Simulation summary

* rock-salt VN (Fm-3m): PET-OMAD-S (machine-learned potential) bulk modulus 322 GPa; vs expt.: VN (Fm-3m): bulk modulus = 268 GPa (single crystal, film, Voigt-Reuss-Hill average of measured single-crystal elastic constants)
* tetragonal ordered Zr0.2Ti0.8N (I4/m, no. 87), +2.4% uniaxial strain along [100]: GGA-PBE volume 10.3 Å³/atom
* h-barium titanate, +1% uniaxial strain along [1-100]: GGA-PBE volume 13.5 Å³/atom; vs expt.: unstrained BaTiO3 (P63/mmc): volume = 13.21 Å³/atom (296 K, diffraction)
* monoclinic Ge2Sb2Se2Te3 (Cm, no. 8), -0.75% biaxial strain in the (100) plane: SevenNet-l3i5 (machine-learned potential) energy relative to the unstrained cell 0.849 meV/atom, mean in-plane stress, positive in tension -0.617 GPa
* tetragonal ordered W0.5Mo0.5O3 (P4/mmm, no. 123): PET-MAD-S 1.6 (machine-learned potential) volume 13.6 Å³/atom
* monoclinic ordered Zn3Mo0.5W0.5N4 (Pm, no. 6), +1.5% biaxial strain in the (010) plane: r²SCAN longest distance from W to its first shell of neighbours 1.887 Å, strain normal to the (010) plane -1.296 %
* tetragonal SrTiO3 (strontium titanate) (P4mm, no. 99): HSE06 calculated smallest direct gap 3.688 eV; vs expt.: SrTiO3 (cubic perovskite, Pm-3m): smallest direct gap = 3.77 eV (single crystal, 300 K, spectroscopic ellipsometry)
* trigonal Ge2Ti2Te5 (P-3m1, no. 164), +0.75% biaxial strain in the (11-20) plane: rev-vdW-DF2 strain normal to the (11-20) plane -0.386 %